At the HISS level, Bi$_{2}$Sr$_{3}$Se$_{6}$ (R$\bar{3}$m) (ε_[1$\bar{1}$00] = -1.5%, uniaxial) shows a theoretical band gap of 1.5 eV.
At the HSE level, CdLiCs$_{2}$F$_{6}$ (I4/mmm) (remark: doubtful: it relaxed to a cell whose proportions differ from the given one's by over 8%) shows a density of states within about 0.2 eV of the Fermi level of 0.548 states/eV per atom.
At the GGA-PBEsol level, CdPd (Pnma) (remark: without LO-TO splitting) shows a highest zone-center phonon of 190 cm-1.
According to GGA-PBEsol, CdMgSi$_{2}$SbAs$_{3}$ (P1) has a hole mass (harmonic mean over directions) of 0.171 m_e, a shear modulus (Hill average) of 26.88 GPa, a Young's modulus (Hill average) of 70.10 GPa, a highest zone-centre vibration of the computed cell of 374.4 cm⁻¹, an energy of mixing from MgCdSi2As4 and MgCdSi2Sb4 in the I-4 structure of 12.09 meV/atom and a Poisson's ratio (Hill average) of 0.304.
At the GGA-PBEsol level, Ga$_{2}$Mg$_{2}$O$_{5}$ (R3m) shows a volume of 11 Å³/atom.
According to r²SCAN, CdGeP$_{2}$ (P$\bar{4}$m2) has a volume of 22 Å³/atom. When CdGeP2 (I-42d) is measured, the volume is 22.15 Å³/atom (diffraction).
According to HISS, ZnCuYMg (F$\bar{4}$3m) has a theoretical band gap of 0.0 eV.
According to PET-OMat-S (machine-learned potential), L12 PdAu3 (Pm-3m) has a volume of 17 Å³/atom.
According to r²SCAN, KClF$_{2}$ (R$\bar{3}$m) has a lowest optical phonon at the zone centre (negative if imaginary) of 90.57 cm⁻¹, a mean electronic relative permittivity of 2.038, a long-wavelength refractive index (mean over directions) of 1.427 and a birefringence (extraordinary less ordinary index) of 0.268.
At the PET-OMAD-S (machine-learned potential) level, SrGeTeO6 (P312) shows a mean lattice thermal conductivity at 300 K of 7.791 W/(m K), a lattice thermal conductivity across the c axis at 300 K of 9.591 W/(m K), a lattice thermal conductivity along the c axis at 300 K of 4.191 W/(m K) and a mean lattice thermal conductivity at 300 K with a single isotope of each element of 7.916 W/(m K).
At the GGA-PBEsol level, TiRh2Al (I4/mmm) shows an elastic constant C13 of 173.8 GPa, an elastic constant C33 of 296.3 GPa, an elastic constant C44 of 109.9 GPa, a Drude plasma energy (mean over directions) of 4.329 eV, a Drude plasma energy (along c) of 7.154 eV and a resistivity times mean free path, ρλ (mean over directions) of 14.70 10⁻¹⁶ Ω m².
According to PET-OMAD-S (machine-learned potential), Al$_{3}$CoPt$_{2}$ (P4/mmm) (ε_[110] = +1.5%, uniaxial) has a lowest optical phonon at the zone centre (negative if imaginary) of 54.22 cm⁻¹.